DFT results

AgCdAsO4 [I-4, No. 82] was studied in MACE-MPA-0 (machine-learned potential), where its mean atomic volume equals 17 Å3/atom. Within BLYP, FeNi2Te4 [C2/m, No. 12] ((001) plane strained biaxially by +1%) is found to have a calculated electronic band gap of 0.0 eV. Within PBEsol, Sc3AgIn2 [P4/mmm, No. 123] is found to have a mean atomic volume of 21 Å3/atom. Within HSEsol, TiFeNiAl [F-43m, No. 216] (remark: doubtful) is found to have a density of states N(E) averaged over approximately EF ± 0.2 eV of 0.206 states/eV per atom, a spin polarisation of the electronic states near the Fermi level of 95.84 % and a maximum local spin moment of 1.583 Bohr magnetons. PbTiF6 [Fm-3m, No. 225] (uniaxial [001] strain of -1.5%) was studied in PBEsol, where its energy relative to the unstrained structure equals 2.033 meV per atom and its stress along the uniaxial loading direction (positive for tension) equals -2.248 GPa. Within HSE06, TaNbSi3C5 [P3m1, No. 156] (at p = 6 GPa) is found to have a calculated electronic band gap of 0.0 eV. InAlPAs [Cc] was studied in WC, where its mean atomic volume equals 24 Å3/atom. Within PBEsol, NiAu2In4 [R-3m, No. 166] (remark: without LO-TO splitting) is found to have a highest-frequency Γ mode without LO–TO splitting of 226 cm^-1. Within mBJ, magnesium boron nitride [P4/mmm, No. 123] ((001) plane strained biaxially by +3%) is found to have a calculated lowest direct bandgap of 1.129 eV. Within PBEsol, AlIn3P3Sb [Pm] (+2.4% uniaxial strain along [100]) is found to have a mean atomic volume of 26 Å3/atom. Within LDA (VWN), Ag2Al [P-62m, No. 189] is found to have a density of states N(E) averaged over approximately EF ± 0.2 eV of 0.263 states/eV per atom. Within HSE06, Be2Cd3STe4 [Imm2, No. 44] is found to have a calculated lowest direct bandgap of 1.835 eV. Within r2SCAN, PdB [P4/nmm, No. 129] is found to have a mass per unit volume of 8.740 g/cm³, an average nearest-neighbor distance ⟨dNN⟩ of 2.099 Å, a lattice constant a of 2.909 Å, a c of 5.265 Å and a ⟨dNN⟩ (Pd site, 4-fold coordination) of 2.140 Å. Within mBEEF, CdPb4S2Se3 [Imm2, No. 44] is found to have a formation energy from the elements of -0.4 eV atom⁻¹. Within PBEsol, DyTi2Co2 [I4/mmm] (-1.5% uniaxial strain along [100]) is found to have a lattice constant a of 4.063 Å, a mass per unit volume of 7.715 g/cm³ and an average nearest-neighbor distance ⟨dNN⟩ of 2.486 Å. TaPtAl [I4mm] was studied in HSE06, where its Debye temperature derived from elastic moduli equals 346.2 K. Within PBEsol, Mo2Zn [P-3m1, No. 164] is found to have a density of states N(E) averaged over approximately EF ± 0.2 eV of 0.388 states/eV per atom, an avg. Fermi velocity vF of 5.826 10⁵ m/s, a Hill shear modulus of 69.54 GPa, a VRH Young's modulus of 188.6 GPa, a second-order elastic constant C11 of 356.5 GPa and a second-order elastic constant C12 of 172.8 GPa. ordered W0.5Mo0.5S2 [P-6m2, No. 187] (uniaxial [11-20] strain of -2%) was studied in revPBE0, where its calculated lowest direct bandgap equals 2.808 eV. In experiments on unstrained W0.5Mo0.5S2 (alloy, P63/mmc), the smallest direct gap is 1.85 eV (photoluminescence). ScAl5N6 [P31m, No. 157] was studied in PET-OMAD-S+D3(BJ) (machine-learned potential), where its second-order elastic constant C44 equals 99.04 GPa, its Voigt-Reuss-Hill Poisson ratio ν_VRH equals 0.287, its polycrystalline longitudinal sound velocity equals 9.745 km/s, its polycrystalline shear wave velocity equals 5.323 km/s and its Debye temperature derived from elastic moduli equals 799.7 K. Within HSE06, PbCd2SSe2 [P3m1] is found to have a calculated lowest direct bandgap of 1.597 eV. ordered Ge0.5Si0.5C [P-4m2, No. 115] ((001) plane strained biaxially by +2.4%) was studied in r2SCAN, where its lattice constant a equals 3.232 Å, its c equals 4.385 Å, its mass per unit volume equals 4.522 g/cm³, its average nearest-neighbor distance ⟨dNN⟩ equals 1.935 Å, its min. Si–1NN distance equals 1.917 Å and its longest Si–X distance (X = first-shell neighbor) equals 1.917 Å. HgCaC4N4S4 [I-4, No. 82] was studied in vdW-DF3-opt1, where its mean atomic volume equals 18 Å3/atom. BaSr2Lu4O9 [R3] was studied in r2SCAN+D3(BJ), where its mean atomic volume equals 15 Å3/atom. Within r2SCAN, ScZrIn6 [P4/mmm] is found to have a mass per unit volume of 7.620 g/cm³, an average nearest-neighbor distance ⟨dNN⟩ of 3.162 Å, a lattice constant a of 6.345 Å, a c of 4.466 Å and a ⟨dNN⟩ (Sc site, 12-fold coordination) of 3.164 Å.